* BaSrTi2O6 in P4/mmm: GGA-PBE (remark: doubtful: it includes the strain energy of another functional's geometry) E_form -3.11 eV atom⁻¹
* MgAgInSn intermetallic in F4̄3m: PET-OMAD-S (machine-learned potential) E_form 0.00 eV atom⁻¹
* Ba₂ZrPbO₆ (barium zirconium lead oxide) in P4/mmm: SevenNet-l3i5 (machine-learned potential) E_form -2.47 eV atom⁻¹
* Sr2PtSO6 in I4/m: MACE-MPA-0 (machine-learned potential) E_form -1.60 eV atom⁻¹
* In₂GaAl₂P₅ (indium gallium aluminum phosphide) in R3m: vdW-DF2 (remark: doubtful: it includes the strain energy of another functional's geometry) E_form -0.46 eV atom⁻¹
* GeSi2C3 in P3m1: rev-vdW-DF2 E_form 0.54 eV atom⁻¹
* PNbS5 in Pm: PET-MAD-S 1.6 (machine-learned potential) (remark: doubtful: it relaxed to a cell whose proportions differ from the given one's by over 8%) E_form -0.50 eV atom⁻¹
* HfAuGa intermetallic in P6̄m2: AM05 (remark: doubtful: it includes the strain energy of another functional's geometry) E_form -0.56 eV atom⁻¹
* AsBaPZn₂ in P3m1: DFT-LDA E_form -0.66 eV atom⁻¹
* Ca8Rh2Co3 in Pm-3m: GGA-PBE E_form 0.16 eV atom⁻¹
* InB7P8 in Pmm2: rev-vdW-DF2 E_form 0.31 eV atom⁻¹
* Ca₃BiNbO₇ (calcium bismuth niobium oxide) in I4mm: GGA-PBE E_form -2.32 eV atom⁻¹
* AlIn₃N₄ (aluminum indium nitride) in P4̄3m: DFT-LDA (remark: doubtful: it includes the strain energy of another functional's geometry) E_form -0.49 eV atom⁻¹
* LaGa2 in P6/mmm: MACE-MPA-0 (machine-learned potential) E_form -0.72 eV atom⁻¹ [measured: formation enthalpy -208 kJ/mol (give or take 0.025, by direct synthesis calorimetry)]
* Ba₂ZrNbO₆ (barium zirconium niobium oxide) in Fm3̄m: GGA-PBEsol E_form -3.17 eV atom⁻¹
* Mo₃S₇TeW in P3m1: PBE+D3(BJ) E_form -0.87 eV atom⁻¹
* BaSnO₂ (barium tin oxide) in R3m: GGA-PBE E_form -1.81 eV atom⁻¹
* Ge₂Sc₂Te₅ in P3̄m1: r²SCAN (remark: doubtful: it includes the strain energy of another functional's geometry) E_form -0.75 eV atom⁻¹
* Zn3PbTe4 in P63mc: GGA-PBE (remark: doubtful: it includes the strain energy of another functional's geometry) E_form -0.33 eV atom⁻¹
* Ta₃CoAl₂C (tantalum cobalt aluminum carbide) in Fd3̄m: GGA-PBE E_form -0.58 eV atom⁻¹
* KLiPbN₂ (potassium lithium lead nitride) in P4̄m2: PET-MAD-S 1.6 (machine-learned potential) E_form 0.18 eV atom⁻¹
* InGa₂As₃ (indium gallium arsenide) in P6₃mc: GGA-PBEsol E_form -0.24 eV atom⁻¹
* CuGaS₂ (copper gallium sulfide) in R3̄m: DFT-LDA (remark: doubtful: it includes the strain energy of another functional's geometry) E_form -0.48 eV atom⁻¹
* Hg₂STe₂Zn in Imm2: GGA-PBE E_form -0.32 eV atom⁻¹
* O₅SbTa in Amm2: r²SCAN (remark: doubtful: it includes the strain energy of another functional's geometry) E_form -2.23 eV atom⁻¹
* Pt₂AgZn intermetallic in Pmmm: GGA-PBEsol E_form -0.24 eV atom⁻¹
* Fe₆GaBi intermetallic in P6̄m2: r2SCAN+rVV10 (remark: doubtful: it includes the strain energy of another functional's geometry) E_form 0.15 eV atom⁻¹
* Co₆CrO₈ (cobalt chromium oxide) in P1̄: PBE+U E_form -1.40 eV atom⁻¹
* Mg3Zn5O8 in P3m1, P3m1 order with 12% unlike pairs: GGA-PBE (remark: doubtful: it includes the strain energy of another functional's geometry) E_form -1.89 eV atom⁻¹
* beta-K2SO4-type Ba₂O₄Si: SevenNet-0 (machine-learned potential) E_form -3.02 eV atom⁻¹ [measured: formation enthalpy -2287.8 kJ/mol (298 K)]
* Mn₃O₁₆P₄Ti in Pm: PBE+U E_form -2.64 eV atom⁻¹
* S₂Se₅Zn₇ in R3m: PBE+D3(BJ) (remark: doubtful: it includes the strain energy of another functional's geometry) E_form -0.70 eV atom⁻¹